We ran WC on trigonal MoTi<sub>2</sub>N<sub>3</sub> (P-3m1) (pressurized to 3 GPa) and found that its electronic density of states near the Fermi level (within about 0.2 eV) is 0.506 states/eV per atom. We ran optB86b-vdW on tetragonal PbGaCo<sub>3</sub>Mn<sub>3</sub> (P4mm) and found that its electronic density of states near the Fermi level (within about 0.2 eV) is 1.095 states/eV per atom, its spin polarisation of the electronic states near the Fermi level is -54.37 % and its largest local spin magnetic moment μ<sub>spin</sub> is 3.141 μB. We ran r²SCAN on PbNbO3 (Pm-3m) (on the lattice of PbTiO3) and found that its electronic density of states near the Fermi level (within about 0.2 eV) is 0.359 states/eV per atom. We ran AM05 on WMoNi6 (P-6m2) and found that its electronic density of states near the Fermi level (within about 0.2 eV) is 0.906 states/eV per atom. We ran GGA-PBEsol on hexagonal Ni<sub>5</sub>Sc (P6/mmm) (uniaxial strain ε = -0.8% along [0001]) and found that its electronic density of states near the Fermi level (within about 0.2 eV) is 0.971 states/eV per atom, its spin polarisation of the electronic states near the Fermi level is -32.50 % and its largest local spin magnetic moment μ<sub>spin</sub> is 0.389 μB. We ran GGA-PBE on hexagonal AlCr<sub>2</sub>C (P6<sub>3</sub>/mmc) (in the V<sub>2</sub>AlC lattice) and found that its electronic density of states near the Fermi level (within about 0.2 eV) is 0.801 states/eV per atom, its spin polarisation of the electronic states near the Fermi level is 11.14 % and its largest local spin magnetic moment μ<sub>spin</sub> is 0.740 μB. When hexagonal Al<sub>2</sub>ZnGeO<sub>6</sub> (P-6m2) (pressurized to 4.5 GPa) is calculated with LAK, the electronic density of states near the Fermi level (within about 0.2 eV) is 0.072 states/eV per atom. When trigonal Ni<sub>2</sub>PBr (P3m1) is calculated with GGA-PBE, the electronic density of states near the Fermi level (within about 0.2 eV) is 1.043 states/eV per atom, the average Fermi velocity is 2.121 10⁵ m/s, the spin polarisation of the electronic states near the Fermi level is -51.23 % and the largest local spin magnetic moment μ<sub>spin</sub> is 0.761 μB. When Nb4CN3 (P-3m1) (-0.8% biaxial strain in the (11-20) plane) is calculated with GGA-PBE, the electronic density of states near the Fermi level (within about 0.2 eV) is 0.306 states/eV per atom, the energy relative to the unstrained structure is 2.825 meV/atom and the mean in-plane stress (negative in compression) is -5.236 GPa. When hexagonal ReTiS<sub>4</sub> (P-6m2) (pressurized to 6 GPa) is calculated with rev-vdW-DF2, the electronic density of states near the Fermi level (within about 0.2 eV) is 0.877 states/eV per atom. When rhombohedral Al<sub>2</sub>Au<sub>3</sub>Ni<sub>3</sub> (R3m) (pressurized to 20 GPa) is calculated with optB88-vdW, the electronic density of states near the Fermi level (within about 0.2 eV) is 0.474 states/eV per atom. When orthorhombic Ni<sub>3</sub>Pt<sub>2</sub>Fe<sub>3</sub> (Pmmm) is calculated with GGA-PBE, the electronic density of states near the Fermi level (within about 0.2 eV) is 0.696 states/eV per atom, the spin polarisation of the electronic states near the Fermi level is -49.45 % and the largest local spin magnetic moment μ<sub>spin</sub> is 2.938 μB. When ThGa2 (P6/mmm) (+0.75% biaxial strain in the (0001) plane) is calculated with DFT-LDA, the electronic density of states near the Fermi level (within about 0.2 eV) is 0.224 states/eV per atom, the average Fermi velocity is 4.426 10⁵ m/s, the energy relative to the unstrained structure is 1.408 meV/atom and the mean in-plane stress (negative in compression) is 1.408 GPa. When orthorhombic PdMgF<sub>4</sub> (Cmmm) is calculated with GGA-PBEsol, the electronic density of states near the Fermi level (within about 0.2 eV) is 0.791 states/eV per atom. Measurements on ZnCu (Pm-3m) find a shear modulus of 36.9 GPa (298 K, Hill average of single-crystal elastic constants, ultrasonic), a C11 of 129.1 GPa (experiment) and a C12 of 109.7 GPa (298 K, adiabatic). Measurements on ZnCu (bcc) find a Young's modulus of 98.067 GPa (polycrystal). We ran RPBE on beta-brass (ZnCu) and found that its electronic density of states near the Fermi level (within about 0.2 eV) is 0.259 states/eV per atom, its average Fermi velocity is 13.34 10⁵ m/s, its VRH shear modulus G is 30.51 GPa, its isotropic Young's modulus in the Voigt–Reuss–Hill (VRH) scheme is 83.15 GPa, its single-crystal elastic constant C11 is 108.5 GPa and its single-crystal elastic constant C12 is 97.10 GPa. When orthorhombic WNbGeSi<sub>3</sub> (Amm2) is calculated with GGA-PBEsol, the electronic density of states near the Fermi level (within about 0.2 eV) is 0.265 states/eV per atom. We ran PBE+D3(BJ) on CaO3 (Pmm2) and found that its electronic density of states near the Fermi level (within about 0.2 eV) is 0.262 states/eV per atom and its average Fermi velocity is 6.038 10⁵ m/s. When hexagonal Ti (P6/mmm) (uniaxial ε_[11-20] = +1%, ε<sub>⊥</sub> = 0) is calculated with DFT-LDA, the electronic density of states near the Fermi level (within about 0.2 eV) is 1.043 states/eV per atom and the average Fermi velocity is 2.155 10⁵ m/s. When cubic Ga<sub>2</sub>IrLi (Fm-3m) (-3% (001) biaxial strain) is calculated with vdW-DF-C09, the electronic density of states near the Fermi level (within about 0.2 eV) is 0.395 states/eV per atom and the average Fermi velocity is 7.763 10⁵ m/s. We ran GGA-PBE on cubic AlRuNbTi (F-43m) (pressurized to 10 GPa) and found that its electronic density of states near the Fermi level (within about 0.2 eV) is 1.225 states/eV per atom and its average Fermi velocity is 2.592 10⁵ m/s. When C54 TiSi<sub>2</sub> (Fddd) (uniaxial strain ε = +0.75% along [100]) is calculated with GGA-PBE, the electronic density of states near the Fermi level (within about 0.2 eV) is 0.375 states/eV per atom, the energy relative to the unstrained structure is 0.607 meV/atom and the σ<sub>uniaxial</sub> (tensile > 0) is 2.114 GPa. We ran DFT-LDA on tetragonal RuZrSr<sub>2</sub>O<sub>6</sub> (I4/m) and found that its electronic density of states near the Fermi level (within about 0.2 eV) is 0.313 states/eV per atom, its spin polarisation of the electronic states near the Fermi level is -72.95 % and its largest local spin magnetic moment μ<sub>spin</sub> is 1.327 μB. When cubic Sn<sub>3</sub>As<sub>2</sub> (Pn-3m) is calculated with WC (remark: doubtful: the k-mesh, or the interpolation on it, may be too coarse), the electronic density of states near the Fermi level (within about 0.2 eV) is 0.269 states/eV per atom. We ran WC on tetragonal Sr<sub>2</sub>NaSiBr (P4mm) (in the NaSr<sub>2</sub>SiI lattice) and found that its electronic density of states near the Fermi level (within about 0.2 eV) is 0.171 states/eV per atom.